First-principles data

Compound & Symmetry & Method & Result & experiment \\
\hline
cubic USi3 & Pm-3m & HSE06 & E_form -0.42 eV/atom & formation enthalpy -132.2 kJ/mol (direct-reaction calorimetry) \\
rhombohedral Ca2N & R-3m & HSEsol & cell volume per atom 23.5 Å³/atom & volume 24.02 Å³/atom (298 K, diffraction) \\
cubic Co2TiGa & Fm-3m & BEEF-vdW & E_form -0.48 eV/atom & formation enthalpy -217 kJ/mol (give or take 0.027, at 298 K, by direct synthesis calorimetry) \\
CuAlTe2 & I-42d & PBE+D3 & a-axis length 6.004 angstrom; lattice constant c 11.936 angstrom & a = 5.976, c = 11.8 Å (chalcopyrite, 298 K) \\